At the rVV10 level, face-centered cubic Rh shows a lattice constant a of 3.867 Å. Measurements on Rh (Fm-3m) find a = 3.803 Å (fcc).
According to SCAN, 1T-PtS₂ [P3̄m1] has a lattice constant a of 3.529 Å and a lattice constant c of 5.549 Å. Experimentally, PtS2 (P-3m1) has a = 3.54, c = 5.02 Å (CdI2 type (C6)).
At the HSEsol level, Nb₂CAs MAX phase shows a lattice constant a of 3.294 Å and a lattice constant c of 11.795 Å. Experimentally, it has a = 3.31, c = 11.9 Å (MAX phase).
At the HSE level, YAB (YAl₃B₄O₁₂) [R32] shows a lattice constant a of 9.270 Å and a lattice constant c of 7.234 Å. Experiment gives it a = 9.293, c = 7.245 Å (single crystal).
According to GGA-PBE, honeycomb IrNa₂O₃ has a lattice constant a of 5.533 Å, a lattice constant b of 9.564 Å, a lattice constant c of 5.641 Å and a cell angle β of 109.55 degrees. Experiment gives IrNa2O3 (C2/m) a = 5.427, b = 9.395, c = 5.614 Å (monoclinic honeycomb, single crystal, x-ray diffraction, on the paper's own axes).
According to r2SCAN+D4, Ba3Ta2Se9 [P21/c] has a lattice constant a of 7.390 Å, a lattice constant b of 12.464 Å, a lattice constant c of 17.665 Å and a cell angle β of 97.30 degrees. In the lab, it shows a = 7.358, b = 12.374, c = 17.593 Å (monoclinic Ba3TM2Se9 type, 273 K, single-crystal XRD, on the paper's own axes).
At the vdW-DF3-opt2 level, rhombohedral Bi₂Te₃ [R3̄m] shows a lattice constant a of 4.417 Å and a lattice constant c of 31.010 Å. As measured, it has a = 4.385, c = 30.497 Å (rhombohedral tetradymite, 300 K, hexagonal setting, neutron powder diffraction).
At the MS2 level, hexagonal YGa₂ intermetallic [P6/mmm] shows a lattice constant a of 4.177 Å and a lattice constant c of 4.074 Å. Experimentally, YGa2 (P6/mmm) has a = 4.2, c = 4.1 Å.
According to B3LYP, Na2ZnGe2S6 [Cc] (remark: it relaxed far from the starting structure) has a lattice constant a of 7.511 Å, a lattice constant b of 12.682 Å, a lattice constant c of 12.020 Å and a cell angle β of 103.76 degrees.
At the r²SCAN level, monoclinic Bi₂CdS₄ (bismuth cadmium sulfide) [C2/m] shows a lattice constant a of 13.148 Å, a lattice constant c of 14.893 Å and a cell angle β of 115.92 degrees. In experiments on it, a = 13.12, b = 3.986, c = 14.623 Å (single crystal, 296.2 K, single-crystal X-ray diffraction, on the paper's own axes).
At the rev-vdW-DF2 level, post-perovskite PtCaO₃ shows a lattice constant a of 3.161 Å, a lattice constant b of 9.874 Å and a lattice constant c of 7.374 Å. When it is measured, a = 3.126, b = 9.92, c = 7.351 Å (diffraction, on the paper's own axes).
According to optB86b-vdW, fct PtFe has a lattice constant a of 2.736 Å and a lattice constant c of 3.648 Å. As measured, PtFe (P4/mmm) has a = 2.722, c = 3.7 Å.